crystal & space group & system & functional & result & expt. \\
\hline
Ga₇As₆Sb & R3m, #160 & - & BEEF-vdW & average volume per atom 25.0 A^3/atom & - \\
FePtNi₁₄ & Amm2, #38 & -2.25% biaxial strain in the (100) plane & PBEsol+DMFT & largest local d moment surviving at long times in the paramagnet 2.467 μ_B; maximum equal-time d-shell moment 2.729 μ_B & - \\
BaCo₂Si & P6₃/mmc, #194 & -3.6% biaxial strain in the (0001) plane, other dimensions held & GGA-PBEsol & magnetic moment 0.18 μB per atom & - \\
dimorphite (As4S3) & Pnma & +1% biaxial strain in the (001) plane, other dimensions held & rev-vdW-DF2 & elastic strain energy 0.301 meV atom⁻¹; average in-plane stress (tensile positive) 0.232 GPa & - \\
alpha-SnSe & Pnma & +1.5% uniaxial strain along [001], other dimensions held & r2SCAN+rVV10 & hole effective mass (harmonic mean over directions) 0.339 m₀; elastic strain energy 0.555 meV atom⁻¹; uniaxial tensile stress (negative in compression) 0.481 GPa & unstrained SnSe (orthorhombic Pnma (layered, black-phosphorus-like)): hole mass = 0.2 m_e (Shubnikov-de Haas oscillations) \\
magnesium pyrovanadate (Mg₂V₂O₇) & C2/m, #12 & - & GGA-PBEsol & a 6.319 Å; lattice parameter b 8.647 Å; c-axis lattice parameter 4.953 Å; D_calc 3.294 g/cm³; mean NN distance 1.779 Å; conventional-cell β 102.1 ° & Mg2V2O7 (triclinic, P-1): density = 3.1 g/cm³ \\
Mg₂FeO₄ & Cmmm, #65 & spins parallel & HSE06 & magnetic moment 0.29 μB per atom & - \\
K₃VTe₄ & I4̄3m, #217 & - & PET-OMAD-S (machine-learned potential) & average volume per atom 36.2 A^3/atom & - \\
Co3Pt4Cu5 & P3m1 & on the lattice of Co3Ag4Cu5 & rVV10 & calculated band gap 0.00 eV & - \\
CoPdS₂ & P6̄m2, #187 & - & GGA-PBEsol & calculated band gap 0.00 eV & - \\
ordered Sn₀.₆Ge₀.₁Si₀.₃ & R3m, #160 & - & HSE06 & calculated band gap 0.00 eV & - \\
AgSnSb & F4̄3m, #216 & - & HSE06 & average volume per atom 26.3 A^3/atom & - \\
GeGaPSe & P3m1, #156 & - & HSE06+D3(BJ) & CBM effective mass 0.35 m₀ & - \\
beta-krypton(II) fluoride & P4₂/mnm, #136 & - & HSE06+D3 & calculated smallest valence-to-conduction band gap at the same k-point 5.498 eV; hole effective mass (harmonic mean over directions) 2.309 m₀ & - \\
LaSc₃As₄Se₄ & Pm, #6 & +1.5% biaxial strain in the (010) plane & M06 & calculated smallest valence-to-conduction band gap at the same k-point 1.756 eV & - \\
Ba2V2O5 & P4/mmm & - & r²SCAN & calculated band gap 0.00 eV & - \\
CaGa₂Se₂Te₂ & Cccm, #66 & +3.6% biaxial strain in the (001) plane & r²SCAN & CBM effective mass 0.37 m₀ & - \\
ordered WTe₁.₇₅S₀.₂₅ & Pm, #6 & -0.75% biaxial strain in the (001) plane & r2SCAN+D3(BJ) & average volume per atom 24.9 A^3/atom & - \\
C₂H₅F₆N₂Sb & P2₁/c, #14 & - & PET-MAD-S 1.6+D3(BJ) (machine-learned potential) & E_f -1.26 eV/atom & - \\
BeHg₂Se₂Te & P3m1, #156 & - & LDA & calculated band gap 0.00 eV & - \\
trifluorophosphine sulfide (PSF₃) & Pmn2₁, #31 & at 6 GPa & r2SCAN+D3(BJ) & CBM effective mass 0.68 m₀ & - \\
WCu₇ & Fm3̄m, #225 & - & r²SCAN & a 7.324 Å; D_calc 10.63 g/cm³; mean NN distance 2.589 Å & - \\
Co₂Ga₂Se₅ & P3̄m1, #164 & - & HSE06+SOC & largest local spin magnetic moment μ_spin 1.389 μ_B; max. abs. orbital moment on a single atom 0.139 μ_B & - \\
MoRh₄Cu & I422, #97 & - & r²SCAN & DOS within ~0.2 eV of EF 1.097 states/eV per atom & - \\